HSE06 gives orthorhombic ordered ScAs0.75Sb0.25 (Cmmm, #65) a density of states within about 0.2 eV of the Fermi level of 0.087 states/eV per atom.

LDA predicts that orthorhombic ordered AlP0.5Sb0.5 (Pmn21, #31) (at the lattice parameters of Ga2PSb) has a theoretical smallest direct gap of 0.417 eV.

r2SCAN gives Mo2Al (P-3m1) a lattice constant a of 4.422 Å, a lattice constant c of 2.714 Å, a density of 7.910 g/cm³ and a mean distance to the nearest neighbour of 2.663 Å.

r2SCAN+D4 predicts that tetragonal Ga4Al2P3As3 (P-4m2, #115) (uniaxial [100] strain of +4.5%) has an energy relative to the unstrained cell of 16.65 meV/atom and a uniaxial stress, positive in tension of 5.434 GPa.

LDA gives tetragonal Hf3Fe2Ni (P4/mmm, #123) a theoretical band gap of 0.00 eV.

Experiment gives V2AlC (MAX phase) a band gap of 0 eV (metallic, no gap). r2SCAN+rVV10 predicts that V2AlC (R3m) has a theoretical band gap of 0.00 eV.

PBEsol+U predicts that ScAuO2 (R-3m) has a bulk modulus of 156 GPa.

SevenNet-0 (machine-learned potential) gives rhombohedral In5NP4 (R3m, #160) (uniaxial [0001] strain of +3%) (remark: without LO-TO splitting) a highest zone-center phonon of 429 cm-1.

Experiment gives NaC (I41/acd) a volume of 17.13 Å³/atom (diffraction). LDA predicts that hexagonal NaC (P-62m, #189) has a volume of 15.1 Å³/atom.

TM predicts that cubic LiMgPtBi (F-43m, #216) has a formation energy of -0.44 eV/atom.

LDA predicts that orthorhombic HfNbN (Pmn21, #31) has a density of states within about 0.2 eV of the Fermi level of 0.332 states/eV per atom.

HSE06 gives RuAu (P4/nmm) (on the lattice of NiAu) (remark: doubtful: it relaxed to a cell whose proportions differ from the given one's by over 8%) a lowest optical phonon at the zone centre (negative if imaginary) of 93.73 cm⁻¹.

r2SCAN gives vacancy-ordered double perovskite Cs2HfCl6 a mean electronic relative permittivity of 2.752, a long-wavelength refractive index (mean over directions) of 1.659 and a birefringence (extraordinary less ordinary index) of 0.000.

PBEsol predicts that tetragonal Y2ScZn (P4mm, #99) has an elastic Debye temperature of 282.5 K.

rVV10 predicts that Hf2GeS4Se2 (Cm) has a theoretical smallest direct gap of 0.405 eV.

Experiment gives MgS (Fm-3m) a refractive index of 2.271 (at 589 nm, 298 K). Experiment gives MgS (rock-salt, Fm-3m) an electronic permittivity of 5.11. r2SCAN+D4 predicts that cubic MgS (F-43m, #216) has a mean electronic relative permittivity of 3.761, a long-wavelength refractive index (mean over directions) of 1.939 and a birefringence (extraordinary less ordinary index) of 0.000.

MACE-MPA-0+D3(BJ) (machine-learned potential) predicts that Cd4SnS5 (Imm2) has a volume of 26.9 Å³/atom.

r2SCAN predicts that orthorhombic Li2MgBr3Cl (Amm2, #38) has a density of 3.263 g/cm³, a mean distance to the nearest neighbour of 2.613 Å, a lattice constant a of 3.816 Å, a lattice constant b of 10.70 Å, a lattice constant c of 7.812 Å and a mean distance from Br to its 4 nearest neighbours of 2.711 Å.

rVV10 predicts that Al2SnI6 (R3) has a formation energy of -0.90 eV/atom.

optPBE-vdW gives orthorhombic BeCdSeTe (Pmm2, #25) (under biaxial strain of +1.5% in the (100) plane, other dimensions fixed) a lowest optical phonon at the zone centre (negative if imaginary) of 63.53 cm⁻¹.

LDA predicts that monoclinic CrAu4 (C2/m, #12) (under biaxial strain of +4.5% in the (001) plane, other dimensions fixed) has a theoretical band gap of 0.00 eV.

DD-RSH-CAM gives Ba2Se2S (P-1) a theoretical band gap of 2.54 eV.

HSEsol gives trigonal Mg2CdZn3O6 (P3m1, #156) a theoretical band gap of 2.91 eV.

LDA predicts that rhombohedral TlAlPAs (R3m, #160) (remark: without LO-TO splitting) has a highest zone-center phonon of 417 cm-1.

WC gives CuPt-ordered GaAlAs2 (R3m) (at 0.5 GPa) a volume of 23.0 Å³/atom.

r2SCAN gives tetragonal Li2LaAlO4 (I-42m, #121) a formation energy of -3.06 eV/atom.

Experiment gives MnTe (F-43m) a highest zone-centre phonon of 190 cm⁻¹ (film, 17 K, Raman scattering). PET-OMat-S (machine-learned potential) gives zinc-blende MnTe (at the lattice parameters of MgTe) (remark: without LO-TO splitting) a highest zone-center phonon of 159 cm-1.

PBEsol gives cubic ordered Mg0.75Zn0.25Te (P-43m, #215) a mean lattice thermal conductivity at 300 K of 8.163 W/(m K) and a mean lattice thermal conductivity at 300 K with a single isotope of each element of 8.421 W/(m K).

r2SCAN gives BePb3STe3 (R3m) a hole mass (harmonic mean over directions) of 0.375 m_e.

PET-OMAD-S (machine-learned potential) predicts that orthorhombic GaAl5P3As3 (Pmm2, #25) (remark: without LO-TO splitting) has a highest zone-center phonon of 433 cm-1.

PBEsol predicts that tetragonal HfSc3Ta4Ga4 (I4mm, #107) has a volume of 18.7 Å³/atom.

HSE06 gives trigonal ordered Sc0.5Al0.5N (P3m1, #156) (uniaxial [11-20] strain of -1.5%) a theoretical smallest direct gap of 4.367 eV.